Cu2GeO4 (I-42m); PBEsol; electronic density of states near the Fermi level (within about 0.2 eV): 0.409 states/eV per atom
Au10CdSn (#5), (001) biaxial strain, ε = +0.75%; PBEsol; cell parameter a: 10.08 Å; b-axis lattice constant: 5.184 Å; c: 8.585 Å; mass per unit volume: 17.02 g cm⁻³; ⟨d_NN⟩: 2.844 Å; d_min(Cd–first shell): 2.839 Å
L12 TiPd3; r2SCAN; cell volume per atom: 15 A^3/atom; vs lab value: volume 13.94 Å³/atom (diffraction)
ordered EuS0.5Se0.5 (#166); PBEsol; magnetization M: 3.5 μB per atom
GaSBr, 2D form, under an in-plane biaxial strain of -0.5%; PBE0@PBE; computed band-gap energy: 3.0 eV
CoAu2Cu (#12), +2% (100) biaxial strain, out-of-plane dimension fixed; SevenNet-0 (machine-learned potential); E_strain: 11.47 meV atom⁻¹; average in-plane normal stress (+ tensile, − compressive): 5.575 GPa
Cs2LiLuCl6 (R-3m); WC; E_f: -2.3 eV atom⁻¹
Cu2NiO3 (#131); LDA; cell volume per atom: 10 A^3/atom
KLaTi2O6 (#123), (001) biaxial strain, ε = +2%; vdW-DF-C09; computed band-gap energy: 1.8 eV
ScSr2TaO6 (Pmm2); PBE+rVV10L; computed band-gap energy: 1.5 eV
Ba3TaTi2O9 (#123); PBEsol; E_f: -3.2 eV atom⁻¹
Y3TaO7 (#67); r2SCAN (remark: doubtful: it includes the strain energy of another functional's geometry); energy relative to the C2221 phase: 273.6 meV atom⁻¹